Computed values

GdH3 (gadolinium trihydride) (P6_3/mmc), +1% biaxial strain in the (0001) plane | mBEEF | calculated band gap: 0.00 eV; vs lab value: GdH3 (P-3c1): optical gap = 2.55 eV (at an unstated temperature, by optical transmission, on a film)
Al1 Bi2 O6 Ti1 (R3) | r2SCAN (remark: doubtful: a missing or small moment may come from starting with too little spin, or none) | calculated band gap: 0.00 eV